Ta3B4 (Immm): calculated and measured properties

Volume. Calculations give 10.34 Å³/atom with GGA-PBE, 10.28 Å³/atom with HSE03, 10.37 Å³/atom with r2SCAN-L, 10.45 Å³/atom with SevenNet-0 (machine-learned potential), 10.3 Å³/atom with r²SCAN, 10.17 Å³/atom with AM05, 10.26 Å³/atom with HSE, 9.978 Å³/atom with GAM, 10.18 Å³/atom with SCAN+rVV10, 10.43 Å³/atom with BEEF-vdW, 10.3 Å³/atom with PET-MAD-S 1.6 (machine-learned potential), 10.46 Å³/atom with SevenNet-l3i5 (machine-learned potential), 10.2 Å³/atom with GGA-PBEsol and 10.2 Å³/atom with PET-OMAD-S (machine-learned potential). In the lab it is 10.30 Å³/atom (diffraction).

Density. Calculations give 13.49 g/cm³ with r²SCAN, 13.34 g/cm³ with GGA-PBE and 13.61 g/cm³ with GGA-PBEsol. In the lab it is 13.6 g/cm³ (δ, orthorhombic, theoretical density).